DFT results

Calculations on stannite Cu2CdSnSe4 in I-42m with HSE06 yield a computed smallest direct gap of 0.583 eV. Experimentally, it has a band gap of 0.96 eV.
With PBEsol, we obtain for SnGe5Si10 in P1 (-2.4% uniaxial strain along [010]) a computed smallest direct gap of 0.238 eV.
With PBEsol, we obtain for alpha-cristobalite GeO2 in P41212 a computed smallest direct gap of 3.379 eV. When GeO2 (rutile, P42/mnm) is measured, the band gap is 4.68 eV.
With TASK, we obtain for WS2 in P63/mmc, No. 194 (+1.5% isotropic strain within the (0001) plane) a computed smallest direct gap of 1.858 eV. Measurements on unstrained WS2 (P63/mmc) find a smallest direct gap of 1.97 eV (spectroscopic ellipsometry).
Calculations on BaMgGe in F-43m, No. 216 with HSEsol yield a computed smallest direct gap of 1.120 eV.
With r2SCAN, we obtain for TiGeSi2O8 in P3m1 (on the lattice of SnGeSi2O8) a computed smallest direct gap of 4.815 eV.
With PBEsol0, we obtain for příbramite (CuSbSe2) in Pnma, No. 62 ((010)-plane biaxial strain: +2.4%, cell clamped out of plane) a computed smallest direct gap of 1.804 eV.
With r2SCAN+rVV10, we obtain for Ba2ZrTiO6 in Amm2 (+2% biaxial strain in the (100) plane) a computed smallest direct gap of 3.756 eV.